Crystal & Symmetry & Case & Method & Remark & Result & observed \\
\hline
CuLuSrS$_{3}$ & Cmcm & - & DFT-HSE06 & - & formation energy -1.9 eV per atom & - \\
SnZn$_{2}$Ti$_{2}$ & Cmmm & on the lattice of Sc2Zn2Sn & HSE03 & - & electronic DOS in a window of about ±0.2 eV centered on the Fermi energy 0.646 states/eV per atom & - \\
AlPdNiMg & I4/mmm & - & DFT-r2SCAN & - & electronic DOS in a window of about ±0.4 eV centered on the Fermi energy 0.422 states/eV per atom; Γ-point frequency of the computational cell's topmost phonon branch 334.6 cm-1; alloy formation enthalpy from the P4/mmm parent compounds MgNi$_{2}$Al and MgPd$_{2}$Al 25.95 meV/atom & - \\
ordered Ta$_{0.5}$Nb$_{0.5}$S & P-31m & - & DFT (LDA) & - & formation energy -1.1 eV per atom & - \\
SrCrF6 & P312 & - & DFT-PBEsol & - & volume 15 Å³/atom & SrCrF6 (R-3m): volume = 12.52 Å³/atom (diffraction) \\
ZnNaSH & R-3m & - & TASK & - & calculated E$_{g}$ 4.6 eV & - \\
Mn3FeAu2C2 & Pm & - & rev-vdW-DF2 & doubtful: it includes the strain energy of another functional's geometry & alloy formation enthalpy from the R-3m parent compounds Mn$_{2}$AuC and Fe$_{2}$AuC -8.320 meV/atom & - \\
Zn$_{4}$CdSe$_{2}$Te$_{3}$ & R3m & - & DD-RSH-CAM & - & calculated minimum direct band gap 1.904 eV & - \\
Ga2Al3P2Sb3 & R3m & - & PET-MAD-S 1.6 (machine-learned potential) & - & volume 25 Å³/atom & - \\
ordered AlSb$_{0.2}$As$_{0.8}$ & Immm & - & DFT-PBEsol & - & volume 19 Å³/atom & - \\
CaAu & Cmcm & - & DFT-PBEsol & doubtful & avg. Fermi velocity v$_{F}$ 5.163 10⁵ m/s & - \\
Si$_{5}$C$_{3}$ & Amm2 & at 16 GPa & PBEsol+D3(BJ) & - & electronic DOS in a window of about ±0.2 eV centered on the Fermi energy 0.266 states/eV per atom & - \\
NbZrN$_{2}$ & Pmmn & - & HISS+SOC & - & calculated E$_{g}$ 0.0 eV & - \\
La4P3Sb & Cmmm & - & DFT-r2SCAN & - & electronic DOS in a window of about ±0.2 eV centered on the Fermi energy 0.053 states/eV per atom; modulus of rigidity (Hill average) 42.54 GPa; Young's modulus (Voigt–Reuss–Hill average) 106.0 GPa; Poisson's ratio (Voigt–Reuss–Hill average) 0.246; longitudinal sound velocity v$_{l}$ (polycrystalline) 4.844 km s⁻¹; polycrystalline shear wave velocity 2.813 km s⁻¹ & - \\
NbTiMo2 & F-43m & on the lattice of NbWMo2 & DFT-r2SCAN & - & room-temperature resistivity 13 μΩ·cm & - \\
ZnRh3 & P-6m2 & - & DFT-HSE06 & doubtful: it includes the strain energy of another functional's geometry & formation energy -0.1 eV per atom & - \\
Rh$_{3}$Pt & Pmm2 & - & DFT-r2SCAN & - & formation energy 0.1 eV per atom & - \\
AlHg$_{3}$La & I4mm & +0.5% biaxial strain in the (001) plane & DFT-PBEsol & - & volume 24 Å³/atom & - \\
TiHf$_{3}$C$_{2}$Si$_{2}$ & P3m1 & - & HISS & - & calculated E$_{g}$ 0.0 eV & - \\
Al$_{6}$Pt$_{4}$RhRu & I4/mmm & - & DFT (LDA) & doubtful: it includes the strain energy of another functional's geometry & alloy formation enthalpy from the P4/mmm parent compounds RhPt$_{2}$Al$_{3}$ and RuPt$_{2}$Al$_{3}$ 0.225 meV/atom & - \\
NiRuY$_{2}$ & P4/mmm & - & r2SCAN+rVV10 & - & volume 19 Å³/atom & - \\
MoCr$_{3}$W$_{2}$ & Amm2 & - & HSEsol & - & volume 13 Å³/atom & - \\
NiAs-type MgSe & - & +3% biaxial strain in the (0001) plane, other dimensions held & MACE-MPA-0 (machine-learned potential) & - & elastic strain energy 17.12 meV/atom; mean in-plane stress (negative in compression) 4.079 GPa & - \\
Mg$_{3}$N$_{2}$ & P6$_{3}$/mmc & -0.75% biaxial strain in the (0001) plane & DFT-HSE06 & - & calculated minimum direct band gap 2.565 eV; elastic strain energy 1.325 meV/atom; mean in-plane stress (negative in compression) -2.306 GPa & unstrained Mg3N2 (Ia-3): band gap = 2.8 eV \\